DFT results

When perovskite GeMgO3 (-3% uniaxial strain along [001]) is calculated with PBE+D3, the calculated Eg (direct) is 2.721 eV. Experiment gives unstrained GeMgO3 (Pbca) an optical gap of 5.68 eV (polycrystal, 295 K, diffuse reflectance).

We ran DFT (PBEsol) on HfWC (space group P3m1) and found that its bulk modulus B0 is 248 GPa.